Simulation summary

Compound; Space group; Case; Functional; Remark; Result; measured
intermetallic Ag2Al5; C2/m; -; r2SCAN+rVV10; -; electronic density of states near the Fermi level (within about 0.2 eV) 0.307 states/eV per atom; -
tantalum silicide (Ta2Si); I4/mcm; +1.2% biaxial strain in the (110) plane; optB86b-vdW; -; electronic density of states near the Fermi level (within about 0.2 eV) 0.564 states/eV per atom; -
intermetallic Cr2Co; Fd-3m; -1.5% biaxial strain in the (111) plane; hybrid DFT (HSE06); doubtful: the average over energy may be far from the value at the Fermi level itself, and can even change the other way; electronic density of states near the Fermi level (within about 0.2 eV) 0.472 states/eV per atom; -
intermetallic LaCuGa2Al4; P4/mmm; on the lattice of LaAuGa2Al4; WC; -; electronic density of states near the Fermi level (within about 0.2 eV) 0.279 states/eV per atom; -
Hf2Pd; I4/mmm; -; r2SCAN-L; -; "electronic density of states near the Fermi level (within about 0.2 eV) 0.659 states/eV per atom; average v_F 4.450 10⁵ m/s"; -
HfSTe; P6_3mc; -; DFT (LDA); -; electronic density of states near the Fermi level (within about 0.2 eV) 0.295 states/eV per atom; -
Fe5SiAs; P4/mmm; -1% biaxial strain in the (001) plane; DFT (LDA); -; "electronic density of states near the Fermi level (within about 0.2 eV) 1.364 states/eV per atom; spin polarisation near the Fermi level -47.38 %; maximum spin magnetic moment on a single atom 2.081 μ_B"; -
intermetallic YRhPtZn; F-43m; -; OFR2; -; "electronic density of states near the Fermi level (within about 0.2 eV) 0.513 states/eV per atom; average v_F 4.323 10⁵ m/s"; -
intermetallic WMo2; Fmmm; -; DFT-PBEsol; -; "electronic density of states near the Fermi level (within about 0.2 eV) 0.590 states/eV per atom; average v_F 7.264 10⁵ m/s; Hill shear modulus 137.7 GPa; VRH-averaged elastic modulus E 357.3 GPa; isotropic Poisson ratio (VRH) 0.298; longitudinal acoustic velocity (polycrystalline average) 5.968 km/s"; -
intermetallic LiMoOsAl; F-43m; +2.4% biaxial strain in the (001) plane; DFT (LDA); -; "electronic density of states near the Fermi level (within about 0.2 eV) 0.132 states/eV per atom; strain energy 12.97 meV per atom; average of the two in-plane principal stresses (tension taken as positive) 6.449 GPa"; -
GdTeSe2O; P4/nmm; +2.4% shear strain between [100] and [001]; hybrid DFT (HSE06); -; "electronic density of states near the Fermi level (within about 0.2 eV) 0.113 states/eV per atom; spin polarisation near the Fermi level 0.21 %; maximum spin magnetic moment on a single atom 6.943 μ_B; strain energy 0.772 meV per atom; shear stress 0.450 GPa"; -
Ti4ZnInN2; P-6m2; -; DFT (r2SCAN); -; electronic density of states near the Fermi level (within about 0.2 eV) 0.460 states/eV per atom; -
intermetallic Ag5Al3; P4/mmm; -; DFT-PBEsol; -; electronic density of states near the Fermi level (within about 0.2 eV) 0.268 states/eV per atom; -
barium manganese germanide (BaMnGe); P4/nmm; -; LDA+SOC; -; "electronic density of states near the Fermi level (within about 0.2 eV) 0.909 states/eV per atom; maximum spin magnetic moment on a single atom 2.200 μ_B; maximum absolute site-resolved orbital moment m_orb 0.030 μ_B"; ordered moment 3.7 μB (powder, for Mn, neutron diffraction)
titanium silver boride (TiAgB); Cmcm; -; BEEF-vdW; -; electronic density of states near the Fermi level (within about 0.2 eV) 0.481 states/eV per atom; -
MgZr3Pt2AgAl2; Amm2; -; hybrid DFT (HSE06); -; electronic density of states near the Fermi level (within about 0.2 eV) 0.256 states/eV per atom; -
zirconium titanium palladium oxide (ZrTi2PdO); I4/mcm; -; LAK; -; electronic density of states near the Fermi level (within about 0.2 eV) 0.774 states/eV per atom; -
Ti6InSb2; P-62m; -; DFT (r2SCAN); -; electronic density of states near the Fermi level (within about 0.2 eV) 0.528 states/eV per atom; -
intermetallic TiPt3; I4/mmm; -; WC; -; "electronic density of states near the Fermi level (within about 0.2 eV) 0.615 states/eV per atom; average v_F 3.392 10⁵ m/s"; -
scandium gallium carbide (Sc3GaC); P6_3/mmc; -; HSE12s; -; electronic density of states near the Fermi level (within about 0.2 eV) 0.129 states/eV per atom; -
intermetallic PdAu2Zn2; R-3m; -1.5% biaxial strain in the (0001) plane, other dimensions held; hybrid DFT (HSE06); -; "electronic density of states near the Fermi level (within about 0.2 eV) 0.170 states/eV per atom; strain energy 7.795 meV per atom; average of the two in-plane principal stresses (tension taken as positive) -5.509 GPa"; -
ordered MgLaCuSi1.5Ge0.5; C2; -; vdW-DF2; -; electronic density of states near the Fermi level (within about 0.2 eV) 0.462 states/eV per atom; -
intermetallic Au7Sn; Fm-3m; -; DFT (LDA); -; electronic density of states near the Fermi level (within about 0.2 eV) 0.310 states/eV per atom; -
intermetallic MgHfAu4Zn2; P4/mmm; -; r2SCAN+SOC; -; electronic density of states near the Fermi level (within about 0.2 eV) 0.355 states/eV per atom; -
Hf3SSe4Te; P3m1; -0.5% uniaxial strain along [11-20]; r2SCAN+D3(BJ); -; "electronic density of states near the Fermi level (within about 0.2 eV) 0.152 states/eV per atom; strain energy 0.230 meV per atom; applied uniaxial stress (σ > 0 for tension) -0.582 GPa"; -
intermetallic MgIr2Ga; P4/mmm; -1.5% biaxial strain in the (100) plane; AM05; -; "electronic density of states near the Fermi level (within about 0.2 eV) 0.297 states/eV per atom; average v_F 8.216 10⁵ m/s"; -
intermetallic Ba2CuZnAl2; P-6m2; -; hybrid DFT (HSE06); -; electronic density of states near the Fermi level (within about 0.2 eV) 0.740 states/eV per atom; -
BaNiLiGa; R3m; -; DFT (LDA); -; "electronic density of states near the Fermi level (within about 0.2 eV) 0.795 states/eV per atom; average v_F 2.925 10⁵ m/s"; -
intermetallic W8Hg; I4/mmm; +2.4% uniaxial strain along [001]; DFT-PBEsol; -; "electronic density of states near the Fermi level (within about 0.2 eV) 0.765 states/eV per atom; strain energy 8.602 meV per atom; applied uniaxial stress (σ > 0 for tension) 7.144 GPa"; -
intermetallic TiFeNiAl; F-43m; +4.5% biaxial strain in the (001) plane; hybrid DFT (HSE06); doubtful; "electronic density of states near the Fermi level (within about 0.2 eV) 0.277 states/eV per atom; spin polarisation near the Fermi level 63.97 %; maximum spin magnetic moment on a single atom 1.847 μ_B"; -
Ga4AlN3Sb2; R3m; -; r2SCAN+SOC; doubtful; electronic density of states near the Fermi level (within about 0.2 eV) 0.147 states/eV per atom; -
EuGe2-type BaSi2; -; -2.25% biaxial strain in the (11-20) plane; WC; -; "electronic density of states near the Fermi level (within about 0.2 eV) 0.357 states/eV per atom; average v_F 5.619 10⁵ m/s"; -